Simulation summary

FeOCl-type TiNBr was studied in LDA, where its calculated electronic band gap equals 0.45 eV.
Within PBEsol, Ge2Sn4Se5Te in P3m1 (-1% biaxial strain in the (11-20) plane) (remark: without LO-TO splitting) is found to have a highest-frequency Γ mode without LO–TO splitting of 170 cm^-1.
Within PET-OMAD-S (machine-learned potential), TaSrP2O8 in C2/m, No. 12 (+2% (001) biaxial strain) is found to have an E(ε) − E(0) of 4.299 meV atom⁻¹ and an average in-plane stress (σ_xx + σ_yy)/2 (tensile > 0) of 2.491 GPa.
karrooite (Ti2MgO5) was studied in SevenNet-l3i5 (machine-learned potential), where its cell volume per atom equals 11.7 Å^3/atom. Experiment gives Ti2MgO5 (Cmcm) a volume of 11.37 Å³/atom (diffraction).
Within r2SCAN, In2Cu2STe3 in C2, No. 5 is found to have an electron effective mass of 0.06 m₀.
SnZnAg2 in Cmmm, No. 65 was studied in PBEsol, where its bulk modulus B equals 87 GPa.
Mn2NbHf in P4/mmm, No. 123 was studied in r2SCAN, where its lowest optical phonon frequency at Γ (imaginary shown as negative) equals 98.41 cm^-1.
Hg4ZnS2Te3 in R3m, No. 160 was studied in r2SCAN, where its ρ_calc equals 7.239 g/cm3, its avg. NN distance r_NN equals 2.605 Å, its lattice constant a equals 4.399 Å, its length of lattice vector c equals 53.98 Å and its ⟨d⟩ from the Hg site to its 4 NNs equals 2.729 Å.
Within r2SCAN+SOC, Sc4Nb4Sn3Ge in I4mm is found to have an electronic density of states near the Fermi level (within about 0.4 eV) of 0.751 states/eV per atom.
YLu5O9 in P3m1, No. 156 was studied in DD-r2SCANH, where its calculated electronic band gap equals 6.67 eV.
Hf2OS in P6_3/mmc, No. 194 was studied in PBEsol, where its lowest optical phonon frequency at Γ (imaginary shown as negative) equals 63.82 cm^-1.
In7N2P4As in R3m, No. 160 was studied in PET-OMat-S (machine-learned potential), where its bulk modulus B equals 64 GPa.